Compound	Space group	Case	Method	Volume [Å³/atom]	experiment
ordered Sc<sub>0.25</sub>Al<sub>0.75</sub>N	Amm2	-0.8% uniaxial strain along [010]	r²SCAN	11.4	-
Au<sub>6</sub>Sn<sub>2</sub>Bi<sub>3</sub>Sb	Amm2	-	PBEsol	23.8	-
Hg7Se6Te	R3m	at 2 GPa	LDA	28.0	-
ordered In<sub>0.5</sub>Ga<sub>0.5</sub>As<sub>0.25</sub>P<sub>0.75</sub>	R3m	at 0.5 GPa	WC	23.9	-
AgF<sub>2</sub>	P2<sub>1</sub>/c	-0.5% biaxial strain in the (001) plane	r²SCAN	14.7	unstrained AgF2 (Pbca): volume = 13.59 Å³/atom (diffraction)
AlPN2	P-4m2	-	PET-OMat-S (machine-learned potential)	10.9	-
BaSrCa<sub>2</sub>P<sub>2</sub>O	I4mm	-	HISS	24.5	-
AgAuN4Te2	P-1	-	rVV10	26.4	-
rutile SnO2	P42/mnm	-1% biaxial strain in the (100) plane	rigid-ion Morse (force field)	11.9	unstrained SnO2 (P42/mnm): volume = 11.92 Å³/atom (diffraction)
MgZn<sub>5</sub>Se<sub>2</sub>Te<sub>4</sub>	P3m1	-	r²SCAN	27.3	-
GeSn<sub>6</sub>C	P3m1	-1.2% biaxial strain in the (0001) plane	r²SCAN	28.1	-
MnSb<sub>2</sub>	I4/mcm	-	HSE06	23.0	-
CsAgCl2	R-3m	-	r²SCAN	48.9	CsAgCl2 (Cmcm): volume = 29.84 Å³/atom (diffraction)
Mg<sub>2</sub>CdO<sub>3</sub>	P4/nmm	-	PET-OMat-S (machine-learned potential)	11.2	-
CrP<sub>2</sub>	P-6m2	-	r²SCAN	14.4	-
Mg3ZnY2Si4	Fmmm	-	HSE06	19.4	-